Calculated properties

formula, space group, case, functional, remark, result, lab value
Ag2ZrF6, No. 162, -, MS0, -, volume 16 Å³/atom, -
PdPt2Te3Se3, R3, -, r²SCAN+rVV10, -, lattice constant a 6.765 Å; lattice constant c 15.25 Å; density 9.199 g/cm³; mean distance to the nearest neighbour 2.604 Å, -
In2Ga2AlAs5, No. 119, -, SCAN+rVV10, -, mean electron effective mass 0.04 m_e, -
cadmium diarsenide, No. 98, -2.4% uniaxial deformation along [110], DFT-HSE06, -, calculated smallest direct gap 1.441 eV, -
PdAuNiSn2, P3m1, +1% biaxial strain in the (10-10) plane, DFT-PBEsol, -, volume 18 Å³/atom, -
tetragonal platinum monosulfide, -, "biaxial ε_∥ = -1.6%, (110) plane", DFT-r2SCAN, -, volume 19 Å³/atom, unstrained PtS (P42/mmc): volume 18.36 Å³/atom (diffraction)
LaPdCuZn, R3m, -1.2% biaxial strain in the (11-20) plane, optB88-vdW, -, volume 20 Å³/atom, -
Re3Se4Te2, No. 164, -, DFT (LDA), -, density of states within about 0.2 eV of the Fermi level 1.218 states/eV per atom, -
Sc2BrCl5, No. 1, -, DFT-r2SCAN, -, hole mass (harmonic mean over directions) 2.052 m_e, -
IrGaS, No. 31, -, TASK, -, mean electron effective mass 0.57 m_e, -
3R-niobium diselenide, No. 160, "biaxial ε_∥ = +1%, (0001) plane", HSE06+D3(BJ), -, volume 21 Å³/atom, unstrained NbSe2 (R3m): volume 21.62 Å³/atom (diffraction)
CsSbTe2, No. 160, -, GW (G₀W₀@HSE06), -, calculated smallest direct gap 1.885 eV, -
GaAlAs2, No. 156, -, TASK, -, calculated smallest direct gap 1.776 eV, -
LiCuSe, P-6m2, -, DFT-PBEsol, -, density of states within about 0.2 eV of the Fermi level 0.054 states/eV per atom; elastic constant C11 130.8 GPa; elastic constant C12 103.2 GPa; elastic constant C13 4.36 GPa; elastic constant C33 59.45 GPa; elastic constant C44 -2.17 GPa, -
K2CdSiTe4, No. 121, -, DFT-r2SCAN, doubtful, hole mass (harmonic mean over directions) 0.710 m_e, -
Zr4S5Se3, No. 6, -, HSE06+D3(BJ), -, formation energy -1.7 eV/atom, -